First-principles data

GGA-PBEsol gives trigonal Ge₃SiSn₂ (P3m1) a heat of formation of 0.08 eV/atom.

HSE06 predicts that ScZrBi (P4/nmm) has a DOS within ~0.2 eV of EF of 0.647 states/eV per atom, an isotropic shear modulus μ (Hill approximation) of 36.36 GPa, a Hill Young's modulus EH of 95.35 GPa, an elastic constant C11 of 110.1 GPa, an elastic constant C12 of 69.73 GPa and an elastic constant C13 of 59.48 GPa.

LC-ωPBE gives rhombohedral F (R3̄m) (at 2 GPa) (remark: doubtful: the result may owe much to the strain of another method's geometry) a calculated lowest direct bandgap of 11.77 eV.

MS1 gives trigonal AlBP₂ (P3m1) (+1% uniaxial strain along [1-100]) an average volume per atom of 16.1 Å3/atom.

HSE06 gives CsCl-type RuSi (Pm-3m) (+1.12% shear strain between [110] and [001]) (remark: without LO-TO splitting) a highest-frequency Γ mode without LO–TO splitting of 243 cm⁻¹.

MS0 gives hexagonal FrScTe₂ (P6₃/mmc) an electron effective mass of 0.60 mₑ.

HSE12s gives trigonal S₄Te₂Zr₃ (P3m1) (-1% biaxial strain in the (0001) plane) a calculated band gap of 0.00 eV.

r2SCAN+rVV10 predicts that rhombohedral GeTe (R3̄m) has a heat of formation of -0.07 eV/atom. Measurements on GeTe (R3m) find a formation enthalpy of -49.6 kJ/mol (at 298 K).

GGA-PBEsol gives hexagonal Al₄MgSr (P6/mmm) a heat of formation of -0.14 eV/atom.

SCAN+rVV10 predicts that cubic Ga₂NSc₆ (Fm3̄m) has a heat of formation of -0.87 eV/atom.

GGA-PBEsol predicts that monoclinic Co₂In₃Ni (C2/m) has an average volume per atom of 15.2 Å3/atom.

GGA-PBEsol gives orthorhombic GeHf₂O₈Zr (C222) a low-frequency dielectric constant of 14.0.

GGA-PBEsol predicts that orthorhombic C₃NbSi₂ (Imm2) has a θD from the mean sound velocity of 645.9 K.

mBEEF gives hexagonal AuLiTe (P6₃mc) a heat of formation of -0.65 eV/atom.

GFN1-xTB (tight binding) gives InB3N4 (P-43m) (at 6 GPa) an average volume per atom of 8.0 Å3/atom.

rMGGAC predicts that cubic CuLaZn₂ (F4̄3m) has a DOS within ~0.2 eV of EF of 0.399 states/eV per atom and an average Fermi velocity of 4.903 10⁵ m/s.

DD-r2SCANH gives Au2Tl2I3Br5 (P1) (-1.5% biaxial strain in the (001) plane) a calculated lowest direct bandgap of 1.471 eV.

HSE06 predicts that cubic Rh₇Ta (Fm3̄m) has a heat of formation of -0.35 eV/atom.

TPSS gives tetragonal LiORb (P4/nmm) (remark: doubtful: it relaxed to a cell whose proportions differ from the given one's by over 8%) a heat of formation of -1.39 eV/atom.

PET-MAD-S 1.6 (machine-learned potential) predicts that tetragonal AsNb (I4₁md) (+5.4% shear strain between [100] and [001]) (remark: without LO-TO splitting) has a highest-frequency Γ mode without LO–TO splitting of 279 cm⁻¹. Experiment gives unstrained AsNb (non-centrosymmetric body-centred tetragonal (AsNb type), I41md) a highest zone-centre phonon of 268.2 cm⁻¹ (single crystal, 300 K, polarized micro-Raman).

r²SCAN predicts that trigonal CdMg₂Pd₉ (P3̄m1) has a DOS within ~0.4 eV of EF of 0.796 states/eV per atom.

r2SCAN+D3(BJ)-ATM+SOC gives monoclinic AgAuBr₄ (C2/c) an average volume per atom of 28.2 Å3/atom.

PBEsol on HSE06 bands with spin–orbit coupling predicts that ZnAlPS (R3m) (+2% biaxial strain in the (10-10) plane) (remark: doubtful) has a direction-averaged μe at 300 K of 200.0 cm² V⁻¹ s⁻¹, an average in-plane electron mobility at 300 K (strain plane) of 217.8 cm² V⁻¹ s⁻¹, an electron mobility perpendicular to the strained plane at 300 K of 164.4 cm² V⁻¹ s⁻¹, a μh (300 K, directional average) of 90.92 cm² V⁻¹ s⁻¹, an average μh in the strain plane at 300 K of 43.80 cm² V⁻¹ s⁻¹ and a hole mobility μh normal to the plane of strain at 300 K of 185.2 cm² V⁻¹ s⁻¹.

MS-PBEl predicts that cubic Ga₂InSn (Fm3̄m) has a heat of formation of 0.04 eV/atom.

GGA-PBEsol predicts that hexagonal Ga₂GeRb₂Si (P6̄m2) has an incompressibility of 33 GPa.

LDA predicts that L10 IrV (P4/mmm) has a DOS within ~0.2 eV of EF of 1.101 states/eV per atom and an average Fermi velocity of 4.411 10⁵ m/s.

HSE06 predicts that monoclinic AgBr₃IK₃ (Cm) (remark: doubtful) has an orientationally averaged effective hole mass (harmonic average) of 4.544 mₑ.

r²SCAN predicts that TaNbW6 (Cmmm) has a total EPC strength λ of 0.176 and an electron mean free path (EMFP) at 300 K of 25.15 nm.

OFR2 predicts that hexagonal InZr₃ (P6₃/mmc) has a heat of formation of -0.27 eV/atom.

r²SCAN gives monoclinic MgMoSe₄ (P2/c) a lowest optical phonon frequency at Γ (imaginary shown as negative) of 30.75 cm⁻¹.

MS-B86bl gives WP2 (Cmc21) (-2% biaxial strain in the (001) plane) an average volume per atom of 14.3 Å3/atom. In the lab, unstrained WP2 (Cmc21) shows a volume of 14.64 Å³/atom (diffraction).

r²SCAN predicts that orthorhombic SiZn₃ (Cmmm) has a calculated density of 6.382 g cm⁻³, a mean nearest-neighbour distance of 2.679 Å, a length of lattice vector a of 5.610 Å, a lattice parameter b of 7.766 Å, a c-axis lattice parameter of 2.679 Å and an average Zn-site bond length (12 nearest neighbors) of 2.743 Å.